| compound | symmetry | case | theory | calculated VBM–CBM gap [eV] | experiment |
|---|---|---|---|---|---|
| orthorhombic BaSnO₂ | Pma2, No. 28 | same cell size and shape as PbSnO₂ | HSE06@PBE | 2.90 | - |
| monoclinic ZrTiN₂O | Cm, No. 8 | under uniaxial strain of +0.8% in the [100] direction | DFT-PBEsol | 1.22 | - |
| rhombohedral SrAl₂ZrO₆ | R32, No. 155 | - | GW (G₀W₀@PBE) | 5.32 | - |
| B1 NaCl | - | same cell size and shape as AgCl | DFT-PBE | 5.17 | unstrained NaCl (Fm-3m): band gap 8.5 eV |